crystal  space group  case  functional  remark  calculated VBM–CBM gap [eV]  observed
Gd2Cu2S5  No. 84  -  HSEsol  -  0.00  -
Pd3Si  Pm-3m  -  PBEsol+DMFT  -  0.00  -
ZnTaNi2  No. 123  in the MgTaNi2 lattice  HSE  -  0.00  -
SC16 gallium monoarsenide  -  under uniaxial strain of -3% in the [111] direction  PBEsol+D3(BJ)  -  0.00  unstrained GaAs (phase not stated): band gap = 1.4 eV (direct, absorption edge)
Au6In5  No. 12  under uniaxial strain of -3% in the [100] direction  HSE  -  0.00  -
Sc2Al6AsP3  No. 38  -  WC  -  0.00  -
orthorhombic germanium(II) sulfide  No. 62  -  rev-vdW-DF2  -  1.08  band gap = 1.6 eV
CsCl-type RhIn  -  under uniaxial strain of +1.5% in the [111] direction, other dimensions fixed  HSE  -  0.00  -
1T-zirconium(IV) selenide  No. 164  -  HSE  -  0.97  band gap = 1.18 eV
Zr2Ag2Mg3Sn  No. 69  in the Zr2Ag2In3Sn lattice  GGA-PBEsol  -  0.00  -
orthorhombic BaSi2  Pnma  +1.2% biaxial strain in the (100) plane  HSE  -  1.35  unstrained BaSi2 (orthorhombic, BaSi2 type, Pnma): band gap = 1.3 eV (300 K, indirect; one of two listed values)
CuCoNiSn2  No. 156  -  GGA-PBEsol  -  0.00  -
CdBH5  No. 15  -  B3PW91  -  3.87  -
CH2ClI  No. 33  (001) biaxial strain, ε_∥ = +1%, ε_⊥ = 0  HSE06+D3(BJ)  -  4.72  -
Sr2CrNbO6  No. 12  alternating spin-up and spin-down (001) planes  HSE  -  3.73  Sr2CrNbO6 (Fm-3m): band gap = 2.36 eV (diffuse reflectance)
Cu4LiAl  C2/m  +2% uniaxial strain along [001]  GGA-PBEsol  -  0.00  -
Rb2In2As2O  No. 12  -  DFT-LDA  -  0.60  -
Cu3SbS4  No. 215  P-43m-type ordering  HSE  -  0.00  Cu3SbS4 (famatinite, I-42m): band gap = 0.74 eV (298 K)
Sb2InSn  No. 123  (001) biaxial strain, ε_∥ = -3%, ε_⊥ = 0  HSE  -  0.00  -
KSnAs  No. 186  biaxial ε_∥ = +1%, (10-10) plane  GW (G₀W₀@PBEsol)  -  0.47  unstrained KSnAs (P63mc): band gap = 0.65 eV (powder, diffuse reflectance)
Pb3In2O5Se  No. 123  -  SCAN0  doubtful: the step to a band edge, which was taken from another method's bands, may not hold here  1.74  -
V3MoCo3Al  No. 187  in the Ti3MoCo3Al lattice  vdW-DF-C09  -  0.00  -
PtSn4  Ccce  -  WC  -  0.00  band gap = 0 eV (orthorhombic PtSn4 type, metallic, no gap)
KAuCdS2  No. 13  -  N12-SX  -  2.99  -